First-principles data

ScYN2 (scandium yttrium nitride) (space group P4/nmm) / r²SCAN / volume per atom 13.2 Å^3/atom
AlIn2P2Sb (space group I-4m2) / LDA / calculated minimum direct band gap 0.410 eV
InO7ScSi2 (space group C2) / PBEsol / average distance from Sc to its 6 nearest neighbors 2.116 Å / average distance from In to its 6 nearest neighbors 2.180 Å
half-Heusler lithium zinc phosphide / PBEsol / bulk modulus 70 GPa
2H-tin disulfide / GW (G₀W₀@PBE) / calculated band gap Eg 1.98 eV; vs observed: band gap 2.2 eV (CdI2 type, berndtite)
AlB2N3 (space group I-4m2), -0.8% biaxial strain in the (001) plane / PBEsol / elastic tensor component C33 634.1 GPa / elastic tensor component C44 238.0 GPa / total energy per atom referenced to zero strain 1.869 meV/atom / direction-averaged in-plane stress σip (positive for tension) -5.050 GPa / Poisson's ratio (Voigt–Reuss–Hill average) 0.213 / polycrystalline longitudinal sound velocity 13.26 km/s
Sr2SeS (space group P4/mmm) / PBE / volume per atom 29.5 Å^3/atom
orthorhombic SiS2 (space group Ibam), +3.6% uniaxial strain along [100] / PBE+D3(BJ) / bulk modulus 17 GPa
CdCl2 (cadmium chloride) (space group Pnnm) / LDA / elastic Debye temperature θD 207.0 K
AgCu2Ge (silver copper germanide) (space group Fm-3m) / r²SCAN / mass per unit volume 8.998 g/cm³ / mean distance to the closest neighbouring atom 2.642 Å / lattice parameter a 6.101 Å / average of the 8 shortest interatomic distances from the Ag site 2.642 Å
rocksalt strontium telluride / HSE06@PBE / calculated band gap Eg 2.41 eV; vs observed: smallest direct gap 3.6 eV (optical spectroscopy)
TiZr2N3 (space group I4/mmm) / PET-OMAD-S (machine-learned potential) / E_form -1.92 eV per atom
AlBN2 (space group P3m1) / PBEsol / bulk modulus 252 GPa
TiAl (titanium aluminide) (space group I41/amd) / PBEsol / basal-plane resistivity scaling figure of merit (ρ0λ) 25.89 10⁻¹⁶ Ω m² / (ρλ)_c 17.84 10⁻¹⁶ Ω m²
NbWAlC (niobium tungsten aluminum carbide) (space group P63mc) / PBE / density of states within about 0.2 eV of the Fermi energy 0.415 states/eV per atom
LiRuAl2 intermetallic (space group Fm-3m), on the lattice of LiRuGa2 / PBEsol / mean distance to the closest neighbouring atom 2.591 Å / average of the 8 shortest interatomic distances from the Al site 2.591 Å
zincblende GeSn, -1.5% biaxial strain in the (001) plane / r²SCAN / volume per atom 28.3 Å^3/atom
TiAgCuRu (space group P4mm) / PBEsol (remark: without LO-TO splitting) / highest-frequency Γ mode without LO–TO splitting 275 1/cm
3C-SiC (space group F-43m) / PBEsol / Voigt–Reuss–Hill shear modulus 187.2 GPa / Young's modulus (Voigt–Reuss–Hill average) 437.9 GPa / elastic tensor component C11 389.4 GPa / elastic tensor component C12 137.0 GPa / elastic tensor component C44 243.8 GPa / Poisson's ratio (Voigt–Reuss–Hill average) 0.170; vs observed: shear modulus 168 GPa (β, single crystal, unrelaxed, resolved on {111}<110> slip system, from measured elastic constants), Young's modulus 420 GPa (β), C11 390 GPa (cubic), C12 142 GPa (β, single crystal, 298 K), C44 236 GPa, Poisson's ratio 0.19 (β)
BN (boron nitride) (space group Fmm2), +0.5% biaxial strain in the (010) plane / LDA / volume per atom 8.9 Å^3/atom; vs observed: unstrained BN (F-43m): volume 5.91 Å³/atom (diffraction)
hexagonal close-packed lanthanum, -0.75% biaxial strain in the (10-10) plane / WC / density of states within about 0.2 eV of the Fermi energy 1.855 states/eV per atom
YPd2In (space group Fm-3m) / PBEsol / density of states within about 0.2 eV of the Fermi energy 0.500 states/eV per atom / mean magnitude of the group velocity on the Fermi surface 6.639 10⁵ m/s / Voigt–Reuss–Hill shear modulus 34.41 GPa / Young's modulus (Voigt–Reuss–Hill average) 94.15 GPa / elastic tensor component C11 150.6 GPa / elastic tensor component C12 103.2 GPa
4H-silver (space group P63/mmc), at 5 GPa / LDA / density of states within about 0.2 eV of the Fermi energy 0.263 states/eV per atom / mean magnitude of the group velocity on the Fermi surface 13.83 10⁵ m/s
C15 TaV2 (space group Fd-3m), +3% biaxial strain in the (001) plane / r²SCAN / density of states within about 0.2 eV of the Fermi energy 1.154 states/eV per atom / directionally averaged bare plasma frequency 2.925 eV / intraband plasma energy for polarisation parallel to the basal plane 2.777 eV / ħω_p,c 3.201 eV / direction-averaged ρλ 12.18 10⁻¹⁶ Ω m² / basal-plane resistivity scaling figure of merit (ρ0λ) 13.55 10⁻¹⁶ Ω m²
AgInSe2 (silver indium selenide) (space group R-3m) / PBEsol / volume per atom 21.7 Å^3/atom; vs observed: AgInSe2 (I-42d): volume 27.27 Å³/atom (diffraction)
antifluorite sodium oxide / PBEsol (remark: doubtful) / hole eff. mass (directional harmonic avg.) 4.786 m_e
HfTaC2 (hafnium tantalum carbide) (space group P4/nmm) / PBEsol / bulk modulus 295 GPa
chalcopyrite-type LiN2P / r²SCAN (remark: doubtful: it includes the strain energy of another functional's geometry) / E_form -0.91 eV per atom
PtCu3 intermetallic (space group Pm-3m), -0.75% biaxial strain in the (111) plane / MEAM (force field) (remark: without LO-TO splitting) / highest-frequency Γ mode without LO–TO splitting 207 1/cm
BaNi2P2 (barium nickel phosphide) (space group I4/mmm) / r²SCAN / (ρλ)_c 24.77 10⁻¹⁶ Ω m²
hexagonal nickel antimonide, +3% uniaxial strain along [0001], other dimensions held / SevenNet-l3i5 (machine-learned potential) / frequency of the lowest Γ-point optical mode (negative values denote imaginary frequencies) 102.3 1/cm
Cu (copper), at 1.5 GPa / PET-OMAD-S (machine-learned potential) / volume per atom 11.2 Å^3/atom; vs observed: Cu (Fm-3m) at ambient pressure: volume 11.58 Å³/atom (diffraction)